First-principles data

Li$_2$O$_2$ in Cmce | r²SCAN | V/N 9 Å^3/atom [expt.: Li2O2 (P63/mmc): volume 8.47 Å³/atom (diffraction)]
NaBeCl3 in P-1 | r2SCAN+rVV10 | V/N 23 Å^3/atom
AuSn3Se4 in I4/mmm | r2SCAN+rVV10 | V/N 25 Å^3/atom
Pt$_3$RhB in Immm | r²SCAN | V/N 14 Å^3/atom
TaNd$_3$O$_7$ in Cmcm | r²SCAN | V/N 15 Å^3/atom [expt.: TaNd3O7 (C2221): volume 14.38 Å³/atom (298 K, diffraction)]
Eu3HgO in Pm-3m | r2SCAN+rVV10 | V/N 24 Å^3/atom
MgXe$_2$F$_{16}$As$_2$ in Pbam | r2SCAN+rVV10 | V/N 16 Å^3/atom
InPt$_6$Sc$_5$ in Immm | r²SCAN | V/N 18 Å^3/atom
In$_2$PdRu in P4/mmm | r²SCAN | V/N 17 Å^3/atom
AuFeZr$_2$ in P4/mmm | r²SCAN | V/N 18 Å^3/atom
Zn$_4$Ni$_{15}$Ti in P4/mmm | r²SCAN | V/N 11 Å^3/atom
BaGa12Ge4 in Im-3 | r²SCAN | V/N 21 Å^3/atom
CeB$_2$O$_4$F in Pbca | r2SCAN+U | V/N 12 Å^3/atom
AlCu$_2$Ba$_2$ in Immm | r²SCAN | V/N 28 Å^3/atom
MoO3 in Pc | r2SCAN+rVV10 | V/N 13 Å^3/atom [expt.: MoO3 (Pnma): volume 12.69 Å³/atom (diffraction)]
Ir$_2$Mg$_4$Sr in P4$_2$/mnm | r²SCAN | V/N 21 Å^3/atom